Q: What does DFT (LDA) give for a 2D slab of SnTaVS₆?
A: The electronic density of states near the Fermi level (within about 0.2 eV) is 0.511 states/eV per atom, the spin polarization around the Fermi energy is 59.16 % and the largest on-site spin moment is 0.685 Bohr magnetons.

Q: What does WC give for ordered CuS₀.₅Se₀.₅ (No. 156)?
A: The electronic density of states near the Fermi level (within about 0.4 eV) is 0.317 states/eV per atom.

Q: What does HSE06@PBE give for ordered Ga₁.₅Al₀.₅O₃ (No. 8) (at 4 gigapascals)?
A: The theoretical energy gap is 4.40 eV.
Experiment gives Ga1.5Al0.5O3 (alloy, monoclinic beta, C2/m) a band gap of 5.15 eV (film, XPS energy loss onset).

Task: estimate the DFT-r2SCAN result for Co4HfZrSi4 (C2/m) (+2% biaxial strain in the (010) plane, other dimensions held).
Answer: electronic density of states near the Fermi level (within about 0.2 eV) 0.454 states/eV per atom, strain energy 15.07 meV/atom and average in-plane stress (tensile positive) 8.700 GPa

Task: estimate the PET-OMat-S (machine-learned potential) result for Zn₂PbBi (No. 6) (remark: doubtful; without LO-TO splitting).
Answer: top zone-centre optical mode 155 1/cm

Q: What does DFT-HSE06 give for monoclinic FeNbO₄ (No. 13) (remark: not the ground state)?
A: The largest on-site spin moment is 4.023 Bohr magnetons.

Q: What does PBE+U give for Mg₂Ag₃VO₆ (No. 70)?
A: The largest on-site spin moment is 0.000 Bohr magnetons.

Task: estimate the PET-OMAD-S+D3(BJ) (machine-learned potential) result for As₄P₃Cl₃ (No. 7).
Answer: volume per atom 21.5 A^3/atom